Calculated properties

[PBEsol] CsCl-type IrGa [Pm-3m]: volume per atom = 13.8 Å³ per atom; vs measured: volume 13.55 Å³/atom (diffraction)
[WC] K2PdBr4 [P4/mmm, No. 123], uniaxially strained by +3% along [001]: total energy per atom referenced to zero strain = 1.445 meV atom⁻¹, σ (uniaxial, tension positive) = 0.476 GPa
[r2SCAN] fluorite-type CoSi2, uniaxially strained by +1% along [110]: electronic density of states near the Fermi level (within about 0.2 eV) = 0.323 states/eV per atom, Fermi velocity averaged over the Fermi surface = 7.811 10⁵ m/s, total energy per atom referenced to zero strain = 0.884 meV atom⁻¹, σ (uniaxial, tension positive) = 2.323 GPa
[PBEsol] ZnTe: VRH Poisson's ratio = 0.293, vL (polycrystal) = 3.816 km/s, isotropic aggregate VS = 2.064 km/s, Debye temperature from elastic constants = 226.1 K; vs measured: Poisson's ratio 0.3, longitudinal speed of sound 3.8 km/s (298 K), Debye temperature 230 K (calorimetric, low-temperature heat capacity)
[PBEsol] half-Heusler LuNiBi [F-43m]: mass per unit volume = 11.70 g/cm^3, average nearest-neighbor distance = 2.732 Å, lattice constant a = 6.310 Å, average Lu-site bond length (4 nearest neighbors) = 2.732 Å; vs measured: a = 6.34 Å (half-Heusler (MgAgAs type), single crystal, X-ray diffraction)
[CHGNet 0.3.0+D3(BJ) (machine-learned potential)] SrMg2N2 [P-3m1, No. 164] (remark: without LO-TO splitting): maximum zone-center phonon frequency (no LO-TO splitting) = 465 cm-1
[r2SCAN] NiAs-type NiTe [P63/mmc, No. 194] (remark: doubtful): electronic density of states near the Fermi level (within about 0.2 eV) = 0.536 states/eV per atom
[r2SCAN] Ti2ZrC3 [I4/mmm, No. 139]: electronic density of states near the Fermi level (within about 0.2 eV) = 0.122 states/eV per atom
[PET-OMAD-S (machine-learned potential)] BN [F-43m]: shear modulus (VRH average) = 336.8 GPa, E_Hill = 771.9 GPa, elastic constant C11 = 707.2 GPa, elastic constant C12 = 191.6 GPa, elastic constant C44 = 402.9 GPa, Γ-point frequency of the computational cell's topmost phonon branch = 1042 cm-1; vs measured: shear modulus 409 GPa (cubic, isotropic average), Young's modulus 890 GPa (cubic), C11 820 GPa (cubic (c-BN)), C12 190 GPa (cubic, 298 K), C44 480 GPa
[PBE] TiNbC2 [P4/mmm, No. 123]: electronic density of states near the Fermi level (within about 0.4 eV) = 0.322 states/eV per atom, alloy formation enthalpy from the Fm-3m parent compounds TiC and NbC = -31.91 meV atom⁻¹
[r2SCAN] Cu3LaAl2O6 [C2/m, No. 12] (remark: doubtful): CBM effective mass = 0.95 mₑ
[RPBE] Ta3WC2 [P3m1, No. 156]: theoretical E_gap = 0.00 eV
[PBEsol] NaTl-type LiGa (remark: without LO-TO splitting): maximum zone-center phonon frequency (no LO-TO splitting) = 366 cm-1
[HSE06@PBE] LaSCl [P4/nmm, No. 129]: theoretical E_gap = 2.06 eV
[PBEsol] KLiTe [P4/nmm, No. 129], uniaxially strained by -1% along [001]: avg. transverse strain εT = 0.294 %
[PBEsol] TaMoN2 [P-6m2, No. 187]: K0 = 365 GPa